PBEsol run on CaSn4O8 (space group R-3m) finished: volume = 16 Å³ per atom
r2SCAN run on Al2O6SrZr (space group R32, #155) finished: formation energy = -3.3 eV per atom
PBE run on MgO4Zn3 (space group Amm2, #38), uniaxial [001] strain of +1.5% finished: lattice constant a = 3.277 Å, lattice constant b = 7.906 Å, lattice constant c = 8.022 Å, density = 4.546 g/cm³, mean distance to the nearest neighbour = 1.973 Å, shortest distance from O to its first shell of neighbours = 1.968 Å
GFN1-xTB (tight binding) run on CSi (space group Pmm2, #25) finished: volume = 11 Å³ per atom; vs measured: CSi (R3m): volume 10.35 Å³/atom (diffraction)
Stillinger-Weber (force field) run on Cd5HgS3Se3 (space group Cm, #8) finished: shear modulus (Hill average) = 33.17 GPa, Young's modulus (Hill average) = 83.48 GPa
PBEsol run on Sn3Ge3N8 (space group Pm), -2.25% biaxial strain in the (001) plane finished: volume = 14 Å³ per atom
PBEsol run on Br3Cl3Cs2GeSn (space group Pmmm, #47), under biaxial strain of -3% in the (001) plane finished: longest distance from Cl to its first shell of neighbours = 2.787 Å, strain normal to the (001) plane = 1.128 %
PET-OMAD-S (machine-learned potential) run on PtSi2Ta (space group Pmn2_1, #31) finished: lowest optical phonon at the zone centre (negative if imaginary) = 51.12 cm⁻¹
PBE run on Al4Cu3Ni (space group P4/mmm, #123), under biaxial strain of -1.5% in the (110) plane finished: computed band gap = 0.0 eV
MACE-MPA-0 (machine-learned potential) run on KYZr2O6 (space group P4/mmm) finished: lowest optical phonon at the zone centre (negative if imaginary) = -168.5 cm⁻¹
PET-OMat-S (machine-learned potential) run on GeIr2Si2 (space group I4/mmm, #139), under biaxial strain of +0.75% in the (001) plane finished: volume = 16 Å³ per atom
PBE+D3(BJ) run on trigonal Se, under biaxial strain of +0.8% in the (0001) plane (remark: without LO-TO splitting) finished: highest zone-center phonon = 204 cm⁻¹; vs measured: unstrained Se (P3221): highest zone-centre phonon 237 cm⁻¹ (Raman-active A1 mode)
PBE+D3(BJ) run on HfNBr (space group Pmmn), at 4 GPa finished: static dielectric constant = 15
WC+SOC run on CCrNNb (space group P3m1, #156), fixed NbWCN cell (remark: doubtful) finished: density of states within about 0.2 eV of the Fermi level = 0.238 states/eV per atom, mean Fermi velocity = 2.234 10⁵ m/s
PBEsol run on CdCu2MgO4 (space group Pm, #6), 46% unlike-species pairs, Pm ordering finished: volume = 12 Å³ per atom
PET-MAD-S 1.6 (machine-learned potential) run on CN4Ta4V (space group Cm, #8), uniaxially strained by +3% along [001], zero transverse strain finished: energy relative to the unstrained cell = 15.54 meV/atom, uniaxial stress, positive in tension = 15.02 GPa
PBEsol run on BaO6SrZr2 (space group P4/mmm, #123) finished: electron effective mass = 0.49 electron masses
vdW-DF-cx run on GaO6Pb2Sb (space group P4/mmm, #123) (remark: doubtful: the gap is so narrow that the bands may be inverted) finished: electron effective mass = 0.18 electron masses
rev-vdW-DF2 run on O4TaY (space group P-4m2, #115), under 4.5 GPa finished: computed smallest direct gap = 2.879 eV; vs measured: O4TaY (C2/c) at ambient pressure: optical gap 5.0 eV (single crystal, absorption edge from Tauc plots of polarized transmittance)
SevenNet-l3i5 (machine-learned potential) run on Mg3Pt3SbSn (space group Pmm2, #25) (remark: doubtful: it relaxed to a cell whose proportions differ from the given one's by over 8%; without LO-TO splitting) finished: highest zone-center phonon = 305 cm⁻¹
GLLB-SC run on Cd5S4Se (space group Imm2, #44) finished: computed smallest direct gap = 2.020 eV
PBE run on Ge3N8Si3 (space group Imm2, #44), uniaxially strained by -4.5% along [100], zero transverse strain (remark: doubtful) finished: energy relative to the unstrained cell = 34.71 meV/atom
PBEsol run on FeNi2 (space group I4/mmm, #139) finished: lattice constant a = 2.471 Å, lattice constant c = 10.44 Å, density = 9.022 g/cm³, mean distance to the nearest neighbour = 2.463 Å, shortest distance from Fe to its first shell of neighbours = 2.463 Å, longest distance from Fe to its first shell of neighbours = 2.471 Å; vs measured: FeNi2 (awaruite, Pm-3m): density 8.1 g/cm³ (natural mineral, specific gravity, minor Co, S and SiO2)
PBE run on rutile IrO2, under biaxial strain of -1.5% in the (001) plane finished: density of states within about 0.2 eV of the Fermi level = 0.463 states/eV per atom
PBEsol run on Ga3InP4 (space group R3m, #160) finished: volume = 21 Å³ per atom
MACE-MPA-0 (machine-learned potential) run on As3BIn2 (space group P3m1, #156), uniaxial [0001] strain of +0.5% finished: energy relative to the unstrained cell = 0.187 meV/atom, uniaxial stress, positive in tension = 0.478 GPa
PBE run on Cd2Li4PbSn (space group R-3m, #166) finished: formation energy = -0.3 eV per atom
revPBE run on layered perovskite O4RuSr2, (001) in-plane biaxial strain of -2.4%, no out-of-plane cell relaxation finished: computed band gap = 0.0 eV
LDA run on HfS3SeW (space group P3m1, #156) finished: volume = 19 Å³ per atom
PBEsol run on γ-AlTi (space group P4/mmm, #123) finished: density of states within about 0.2 eV of the Fermi level = 0.888 states/eV per atom, mean Fermi velocity = 3.737 10⁵ m/s, shear modulus (Hill average) = 73.08 GPa, Young's modulus (Hill average) = 182.4 GPa, elastic constant C11 = 210.9 GPa, elastic constant C12 = 61.25 GPa; vs measured: AlTi (γ, P4/mmm): shear modulus 75.7 GPa (298 K), Young's modulus 175 GPa
GFN1-xTB (tight binding) run on CuPt-ordered AsIn2P, under biaxial strain of -2% in the (0001) plane finished: energy relative to the unstrained cell = 6.903 meV/atom, mean in-plane stress, positive in tension = -2.042 GPa
PBEsol run on AgScO2 (space group I41/amd) finished: static dielectric constant = 89